As measured, Mg3(BO3)2 (Pnnm) has a = 4.497, b = 5.398, c = 8.416 Å (diffraction, on the paper's own axes). At the r²SCAN level, kotoite (trimagnesium diborate) shows a lattice parameter a of 4.499 Å, a b of 5.390 Å and a unit cell dimension c of 8.411 Å.